Calculated properties

- tetragonal RuTiLaKO6 (P4mm, No. 99), 1 + 1 superlattice: MACE-MPA-0 (machine-learned potential) ΔH_f -2.53 eV atom⁻¹
- molybdenum ditelluride, two-dimensional structure: r2SCAN+rVV10 (remark: doubtful: it includes the strain energy of another functional's geometry) ΔH_f -0.22 eV atom⁻¹
- monoclinic ordered Ga0.5Al0.5As0.75Sb0.25 (C2, No. 5): DFT (PBEsol) ΔH_f -0.29 eV atom⁻¹
- Ag5CuIn2 (Pmm2): DFT (PBE) ΔH_f -0.01 eV atom⁻¹
- tetragonal ordered LiAg2Sn0.5Ge0.5 (P4/mmm, No. 123), 1 + 1 superlattice: PET-OMat-S (machine-learned potential) ΔH_f -0.21 eV atom⁻¹
- ordered In0.5Ga0.5S0.5Se0.5, two-dimensional structure: PET-OMat-S+D3(BJ) (machine-learned potential) ΔH_f -0.51 eV atom⁻¹
- CoCuP4 (P-1): DFT (PBE) ΔH_f -0.23 eV atom⁻¹
- orthorhombic NiPdCoFe (Pmmm, No. 47): SevenNet-l3i5 (machine-learned potential) ΔH_f 0.00 eV atom⁻¹
- monoclinic Ni2PtRuSi4 (Pm, No. 6): MACE-MPA-0 (machine-learned potential) ΔH_f -0.58 eV atom⁻¹
- CaLaPbSn5 (Pmmm), 2 + 2 superlattice: PET-OMat-S (machine-learned potential) ΔH_f -0.46 eV atom⁻¹
- Ni3Sn2BiSb (Cm), 1 + 1 superlattice: DFT (PBEsol) ΔH_f -0.20 eV atom⁻¹
- orthorhombic Ni2Pt4CoFe (Pmmm, No. 47), 1 + 1 superlattice: PET-OMat-S (machine-learned potential) ΔH_f -0.16 eV atom⁻¹
- orthorhombic arsenic sulfoiodide (Pnma, No. 62): PET-OMat-S+D3(BJ) (machine-learned potential) ΔH_f -0.37 eV atom⁻¹
- NaLiNb2O6 (R3): DFT (LDA) ΔH_f -2.90 eV atom⁻¹
- orthorhombic ordered Al0.5In0.5GaNAs (Pmm2, No. 25), 2 + 2 superlattice: SCAN (remark: doubtful: it includes the strain energy of another functional's geometry) ΔH_f -0.24 eV atom⁻¹
- tetragonal TiAg4Se4 (I-42m, No. 121): DFT (PBE) (remark: doubtful: it includes the strain energy of another functional's geometry) ΔH_f -0.40 eV atom⁻¹
- orthorhombic ordered Hf0.25Zr0.25Ti0.5Ge (Pmm2, No. 25), 2 + 2 superlattice: DFT (LDA) ΔH_f -0.58 eV atom⁻¹
- tetragonal perovskite potassium niobate: SCAN (remark: doubtful: it includes the strain energy of another functional's geometry) ΔH_f -2.85 eV atom⁻¹; vs expt.: KNbO3 (orthorhombic perovskite, Amm2): formation enthalpy -1336 kJ/mol (powder, 298 K, oxide melt solution calorimetry with thermochemical cycle)
- InGaSb2 (P3m1), 3 + 3 superlattice: SCAN (remark: doubtful: it includes the strain energy of another functional's geometry) ΔH_f -0.13 eV atom⁻¹
- rocksalt silver chloride (Fm-3m, No. 225): DFT (PBE) ΔH_f -0.50 eV atom⁻¹; vs expt.: formation enthalpy -127 kJ/mol, or -0.6581 eV/atom (298.15 K)
- Ag2TaNbO6 (R32), 2 + 2 superlattice: DFT (r2SCAN) ΔH_f -2.19 eV atom⁻¹
- CsAuTe (Pmma): PET-OMat-S (machine-learned potential) (remark: doubtful: it relaxed to a cell whose proportions differ from the given one's by over 8%) ΔH_f -0.75 eV atom⁻¹
- trigonal Ni3SeS (P3, No. 143), 3 + 3 superlattice: DFT (PBEsol) ΔH_f -0.38 eV atom⁻¹
- BiSbTe3, sheet: r2SCAN+D4 (remark: doubtful: it includes the strain energy of another functional's geometry) ΔH_f -0.14 eV atom⁻¹